1. CoNi₃Ge₂O₈ in Pmc2₁, #26: PBE+U volume per atom 11.1 Å^3/atom
2. CdSn₅O₆ in Cm, #8: LDA shear sound speed (polycrystalline) 1.871 km/s, Debye temperature (elastic) 244.1 K
3. ordered Hf₀.₅Ti₀.₅NbC₂ in C2/m, #12, biaxially strained by -0.5% in the (100) plane: r2SCAN+rVV10 density of electronic states g(E) within roughly 0.2 eV on either side of the Fermi level 0.309 states/eV per atom
4. PdNi in P-6m2, #187: MEAM (force field) volume per atom 13.2 Å^3/atom
5. InBN₂ in P3m1, #156, under 4 GPa: GW (G0W0 from PBE) calculated minimum vertical band gap 1.625 eV
6. AgPd₆AuSn₄ in P-3m1, #164: r2SCAN volume per atom 17.3 Å^3/atom
7. ordered InTe₀.₇₅S₀.₂₅ in Cmmm, #65, biaxially strained by -0.8% in the (001) plane: PBE volume per atom 31.9 Å^3/atom
8. W₂MoO₉ in Cmmm, #65, biaxially strained by +1.5% in the (001) plane: PBE (remark: doubtful) elastic strain energy 8.642 meV per atom
9. Co₃Cu₇Sb₃ in P6₃, #173: PBE total magnetic moment per atom 0.05 μB/atom
10. Cu in Fm-3m: LDA density of electronic states g(E) within roughly 0.2 eV on either side of the Fermi level 0.295 states/eV per atom, mean Fermi velocity ⟨vF⟩ 11.00 10⁵ m/s
11. CaAg₄As₂ in R-3m, #166: MACE-MPA-0 (machine-learned potential) B0 58 GPa
12. ordered Mg₀.₂₅Cd₀.₂₅Zn₀.₅Te in P-4m2, #115: PBE calculated electronic band gap 1.09 eV
13. Au₂AgSn in P-6m2, #187: PET-OMAD-S (machine-learned potential) (remark: without LO-TO splitting) maximum zone-center phonon frequency (no LO-TO splitting) 165 cm⁻¹
14. ordered Zr₀.₂₅Ti₀.₇₅O₂ in C222, #21, uniaxial [010] strain of +1.5%: PBE (remark: doubtful) reciprocal of the direction-averaged inverse hole effective mass 2.896 m0
15. zinc-blende GaN in F-43m, +3% uniaxial strain along [111]: PBE softest optical mode frequency at q = 0 (negative if unstable) 477.5 cm⁻¹, mean clamped-ion dielectric constant 6.391 [experimental value: unstrained GaN (zinc blende, F-43m): electronic permittivity 5.35 (single crystal, 300 K)]
16. Ge₂SiN₄ in Imma, #74, biaxially strained by -2% in the (001) plane: PBE (remark: doubtful) elastic strain energy 10.89 meV per atom
17. CsK₂Gd₃F₁₂ in Cm, #8: PBE+U volume per atom 16.7 Å^3/atom
18. Ba₃IrCr₂O₉ in P6₃/mmc, #194: PBE+U formation energy per atom -2.46 eV atom⁻¹
19. InBNSb in P3m1, -1.2% biaxial strain in the (0001) plane: PBEsol density of electronic states g(E) within roughly 0.2 eV on either side of the Fermi level 0.134 states/eV per atom, elastic strain energy 3.733 meV per atom, average in-plane stress (tensile positive) -2.887 GPa
20. orthorhombic CaCl₂ in Pnnm, #58: PBE mean clamped-ion dielectric constant 2.810, directionally averaged long-wavelength refractive index 1.676 [experimental value: refractive index 1.605 (hydrophilite, at 589 nm)]
21. Cd3BeSe3Te in P3m1: PBEsol (remark: without LO-TO splitting) maximum zone-center phonon frequency (no LO-TO splitting) 498 cm⁻¹
22. HfSnO₄ in Cmmm, #65, biaxially strained by +3% in the (001) plane: PET-OMAD-S (machine-learned potential) elastic strain energy 21.23 meV per atom, average in-plane stress (tensile positive) 8.789 GPa
23. Ba3ZrTi2O9 in Cmm2, +1.6% biaxial strain in the (100) plane: r2SCAN (remark: doubtful) reciprocal of the direction-averaged inverse hole effective mass 1.305 m0
24. tausonite (SrTiO₃), biaxially strained by +1.6% in the (001) plane: PBE (remark: without LO-TO splitting) maximum zone-center phonon frequency (no LO-TO splitting) 508 cm⁻¹ [experimental value: unstrained SrTiO3 (cubic perovskite, Pm-3m): highest zone-centre phonon 546.1 cm⁻¹ (single crystal, 300 K, FTIR reflectivity)]